Calculated properties

Compound & Symmetry & Case & Method & Polycrystalline P-wave velocity [km s⁻¹] & Transverse wave speed c_T in a polycrystalline solid [km s⁻¹] & θ_D from the mean sound velocity [K] & experiment \\
\hline
Cs2 F6 Si1 & No. 225 & - & PET-MAD-S 1.6 (machine-learned potential) & 2.728 & 1.302 & 162.1 & - \\
half-Heusler TiNiSi & - & - & MACE-MPA-0+D3(BJ) (machine-learned potential) & 6.970 & 3.751 & 518.6 & - \\
K2TaPO6 & Fm-3m & - & PET-OMAD-S (machine-learned potential) & 8.269 & 5.019 & 754.6 & - \\
MgCu2-type ScAl₂ & - & - & MACE-MPA-0 (machine-learned potential) & 7.978 & 4.815 & 601.6 & - \\
Cd3 O4 Sr1 & No. 221 & constrained to the SrEu₃O₄ lattice & PET-OMat-S (machine-learned potential) & 3.955 & 2.196 & 284.8 & - \\
LiCl & F-43m & - & SevenNet-0 (machine-learned potential) & 4.383 & 2.138 & 258.8 & LiCl (Fm-3m): Debye temperature = 422 K (calorimetric, low-temperature limit); LiCl (rock salt, Fm-3m): longitudinal speed of sound = 5.256 km/s (295 K, Hill average of measured single-crystal constants, ultrasonic pulse), transverse speed of sound = 3.108 km/s (300 K, Hill average of single-crystal constants, ultrasonic pulse) \\
Se1 Zn1 & - & - & PET-OMat-S+D3(BJ) (machine-learned potential) & 4.338 & 2.276 & 267.8 & longitudinal speed of sound = 4.58 km/s, transverse speed of sound = 2.46 km/s, Debye temperature = 270 K (cubic, single crystal) \\
Ba1 O6 Sb1 Ta1 & No. 216 & - & MACE-MPA-0+D3(BJ) (machine-learned potential) & 6.793 & 3.976 & 541.5 & - \\
fcc Ti & - & - & EAM (force field) & 6.132 & 3.233 & 411.8 & Ti (P63/mmc): longitudinal speed of sound = 6.07 km/s (polycrystal, 295 K), transverse speed of sound = 3.125 km/s (polycrystal, 295 K); Ti (α, A3, P63/mmc): Debye temperature = 415 K \\
Cd1 Ga2 S4 & No. 227 & - & PET-MAD-S 1.6+D3(BJ) (machine-learned potential) & 5.163 & 2.429 & 300.7 & Cd1 Ga2 S4 (phase not stated): Debye temperature = 394 K (100 K, calorimetric, effective value from heat capacity at the stated temperature) \\
cuprite Cu₂O & - & - & PET-OMAD-S (machine-learned potential) & 4.537 & 0.788 & 115.5 & longitudinal speed of sound = 4.5 km/s (single crystal), Debye temperature = 188 K \\
FeSi-type RuSi & P213 & - & PET-MAD-S 1.6 (machine-learned potential) & 5.588 & 2.923 & 412.8 & - \\